First-principles data

Compound  Symmetry  System  Method  Result  experiment
tetragonal Sn₂CGe  P-4m2, #115  -  r2SCAN  ρ_calc 6.109 g cm⁻³; average distance from each atom to its closest neighbor 2.363 angstrom; unit-cell parameter a 3.932 angstrom; cell length c 5.664 angstrom; average distance from the Sn site to its 2 nearest neighbors 2.296 angstrom  -
cubic BaZrO3  Pm-3m  -1.5% biaxial strain in the (001) plane  PBE  ρ_calc 6.174 g cm⁻³; average distance from each atom to its closest neighbor 2.269 angstrom; min. Zr–1NN distance 2.086 angstrom; longest Zr–X distance (X = first-shell neighbor) 2.136 angstrom; lattice strain perpendicular to the (001) planes 0.863 %  unstrained BaZrO3 (cubic, Pm-3m): density 6.26 g/cm³ (theoretical (X-ray) density)
WTaSi4  Cmmm  -  PBE  ρ_calc 9.303 g cm⁻³; average distance from each atom to its closest neighbor 2.663 angstrom; unit-cell parameter a 4.608 angstrom; cell parameter along the b axis 8.021 angstrom; cell length c 4.609 angstrom; average distance from the Ta site to its 10 nearest neighbors 2.665 angstrom  -
monoclinic Sn₅Zn₂O₇  C2/m, #12  -  PBEsol  ρ_calc 6.169 g cm⁻³; average distance from each atom to its closest neighbor 2.096 angstrom; unit-cell parameter a 14.57 angstrom; cell parameter along the b axis 4.754 angstrom; cell length c 7.388 angstrom; β (conventional cell) 118.4 deg  -
AlPN2  Pmma  -  rev-vdW-DF2  ρ_calc 3.043 g cm⁻³; average distance from each atom to its closest neighbor 1.742 angstrom; unit-cell parameter a 5.695 angstrom; cell parameter along the b axis 3.311 angstrom; cell length c 4.976 angstrom; average distance from the P site to its 3 nearest neighbors 1.736 angstrom  -
Ca2ScNbO6  Pmm2  -  PBEsol  ρ_calc 3.982 g cm⁻³; average distance from each atom to its closest neighbor 2.007 angstrom; unit-cell parameter a 3.947 angstrom; cell parameter along the b axis 7.915 angstrom; cell length c 4.191 angstrom; average distance from the Ca site to its 12 nearest neighbors 2.839 angstrom  -
TlAlPAs  Cc  -  PBEsol  ρ_calc 5.663 g cm⁻³; average distance from each atom to its closest neighbor 2.452 angstrom; unit-cell parameter a 8.253 angstrom; cell parameter along the b axis 8.251 angstrom; cell length c 7.104 angstrom; β (conventional cell) 125.1 deg  -
cubic spinel germanium nitride  -  -  PBE  ρ_calc 6.318 g cm⁻³; average distance from each atom to its closest neighbor 1.948 angstrom; unit-cell parameter a 8.320 angstrom; d_min(Ge–any atom) 1.922 angstrom  density 6.57 g/cm³ (γ, spinel), a = 8.213 Å (γ, spinel)
rhombohedral Y₆MoO₁₂  R-3, #148  -  PBE  ρ_calc 5.250 g cm⁻³; average distance from each atom to its closest neighbor 2.103 angstrom; unit-cell parameter a 9.798 angstrom; cell length c 9.373 angstrom; average distance from the Mo site to its 6 nearest neighbors 1.947 angstrom  -
cubic CuAg₂Sn  Fm-3m, #225  -  PBEsol  ρ_calc 9.715 g cm⁻³; average distance from each atom to its closest neighbor 2.806 angstrom; unit-cell parameter a 6.480 angstrom; average distance from the Cu site to its 8 nearest neighbors 2.806 angstrom  -
corundum-type indium oxide  R-3c, #167  -  PBE  ρ_calc 6.960 g cm⁻³; average distance from each atom to its closest neighbor 2.156 angstrom; unit-cell parameter a 5.577 angstrom; cell length c 14.75 angstrom; d_min(In–any atom) 2.156 angstrom  density 7.3115 g/cm³ (α, corundum), a = 5.483, c = 14.493 Å (powder XRD)
hexagonal InFeO3  P63/mmc  -  PBE  ρ_calc 5.974 g cm⁻³; average distance from each atom to its closest neighbor 2.028 angstrom; unit-cell parameter a 3.387 angstrom; cell length c 12.23 angstrom; average distance from the Fe site to its 5 nearest neighbors 1.975 angstrom  a = 3.326, c = 12.191 Å (298 K, synchrotron X-ray powder diffraction)
trigonal HfV₅CN₅  P3m1, #156  -  PBE  ρ_calc 7.585 g cm⁻³; average distance from each atom to its closest neighbor 2.098 angstrom; unit-cell parameter a 2.848 angstrom; cell length c 16.06 angstrom; average distance from the V site to its 6 nearest neighbors 2.093 angstrom  -
NbWO5  I4mm  -  PBE  ρ_calc 4.527 g cm⁻³; average distance from each atom to its closest neighbor 1.886 angstrom; unit-cell parameter a 5.280 angstrom; cell length c 9.388 angstrom; average distance from the Nb site to its 5 nearest neighbors 1.944 angstrom  -
hexagonal GeZnSSe  P-6m2, #187  -  rev-vdW-DF2  ρ_calc 3.878 g cm⁻³; average distance from each atom to its closest neighbor 2.417 angstrom; unit-cell parameter a 3.815 angstrom; cell length c 16.92 angstrom; average distance from the Ge site to its 3 nearest neighbors 2.607 angstrom  -
orthorhombic MgNiPBr  Pmm2, #25  -  PBEsol  ρ_calc 3.748 g cm⁻³; average distance from each atom to its closest neighbor 2.311 angstrom; unit-cell parameter a 3.525 angstrom; cell parameter along the b axis 4.034 angstrom; cell length c 6.041 angstrom; average distance from the Ni site to its 4 nearest neighbors 2.312 angstrom  -